Simulation summary

- zinc-blende CdS, +1% uniaxial strain along [001]: LDA cell volume per atom 24 Å³ per atom [experiment: unstrained CdS (F-43m): volume 24.81 Å³/atom (diffraction)]
- TlInS (P3m1): HSE06 (remark: doubtful) average DOS within approximately ±0.4 eV of the Fermi level 0.131 states/eV per atom
- In (Cmcm, orthorhombic): HSE06 (remark: doubtful: it includes the strain energy of another functional's geometry) total-energy difference E − E_I4/mmm 7.09 meV per atom
- Ru3Mo3N4 (P4mm, tetragonal): HSE06 (remark: doubtful) cell volume per atom 11 Å³ per atom
- Rb2TaNbS6 (Imm2, orthorhombic): r²SCAN (remark: doubtful: the cells may differ in a second way, such as a distortion that only some of them made, so their differences needn't come from the stated change) highest Γ-point phonon frequency of the simulation cell 498.7 cm-1
- CoGa (P2_13, cubic): PBEsol+DMFT largest screened d-shell local moment in the paramagnetic phase 0.331 μ_B, max. instantaneous d moment 1.418 μ_B, quasiparticle mass renormalization 1.626
- SrAgSi (P6_3/mmc, hexagonal), on the lattice of SrCuSi: PET-OMat-S (machine-learned potential) (remark: without LO-TO splitting) maximum zone-center phonon frequency (no LO-TO splitting) 359 cm-1
- CrGa2 (P6/mmm, hexagonal): LDA average DOS within approximately ±0.2 eV of the Fermi level 0.645 states/eV per atom, mean Fermi speed 3.545 10⁵ m/s, spin polarization near EF 39.31 %, largest single-site spin moment (m_max) 2.551 μ_B
- Zr2PdGe (P4/mmm, tetragonal): rev-vdW-DF2 enthalpy of formation -0.6 eV/atom
- Sr2HfPtO6 (C2/m, monoclinic), +3% biaxial strain in the (001) plane, other dimensions held: r²SCAN E_strained − E_unstrained 27.07 meV per atom, mean in-plane stress (negative in compression) 10.47 GPa
- Ag2PbZrS2Se2 (C2, monoclinic): HSE06 (remark: doubtful: it relaxed to a cell whose proportions differ from the given one's by over 8%) calculated minimum direct energy gap 1.992 eV, orientationally averaged effective hole mass (harmonic average) 0.581 m₀
- CdSO4 (I-4, tetragonal): GW (G0W0 from PBEsol) calculated bandgap 6.4 eV
- TiZr2Se3S3 (P1, triclinic): r2SCAN+D3(BJ) crystallographic density Dx 4.509 g/cm³, mean NN distance 2.512 Å, lattice constant a 6.000 Å, unit-cell edge length b 6.309 Å, unit-cell parameter c 6.318 Å, mean distance d_avg of the 6 nearest atoms from the Ti site 2.512 Å
- Sr2Zn3NiSi4N2 (C222): GGA-PBEsol calculated bandgap 0.0 eV
- VSe2 (Pbca): GGA-PBEsol cell volume per atom 18 Å³ per atom
- Pb3ZnSe2Te2 (R-3m, rhombohedral): PET-OMAD-S (machine-learned potential) elastic tensor component C11 46.61 GPa, elastic tensor component C12 54.40 GPa, elastic tensor component C13 41.05 GPa, elastic tensor component C33 77.37 GPa, elastic tensor component C44 25.88 GPa